First-principles data

sodium iodide NaI₃ (I4/mmm, #139) by PET-OMAD-S (machine-learned potential) (remark: doubtful: it includes the strain energy of another functional's geometry) => formation energy -0.71 eV/atom
GeI2, sheet by r2SCAN => mean in-plane Young's modulus of the sheet 25.47 N/m
Ta2HfN3 (P-6) by MACE-MPA-0 (machine-learned potential) => lowest optical phonon at the zone centre (negative if imaginary) 62.26 cm⁻¹
beta-NaFeO2-type ZnGeN₂, (001)-plane biaxial strain: -1% by PBE+D3 => electron effective mass 0.18 m_e
CuInSe2 (P-4m2) by PBEsol => volume 24.1 Å³/atom [experiment: CuInSe2 (I-42d): volume = 24.29 Å³/atom (diffraction)]
potassium tantalum niobium oxide K₂TaNbO₆ (P4/mmm, #123), shear strain of +5.4% between the [001] and [100] directions by r2SCAN+D3(BJ)-ATM => energy relative to the unstrained cell 12.13 meV/atom, shear stress 5.697 GPa
HfSi₅N₈ (I4̄, #82), +1.6% strain applied along the [001] axis by PBEsol => mean transverse strain -0.555 %
barium calcium ruthenium oxide BaCaRu₂O₆ (I4̄2m, #121), lattice fixed to that of SrCaRu₂O₆ by optB88-vdW => computed band gap 0.00 eV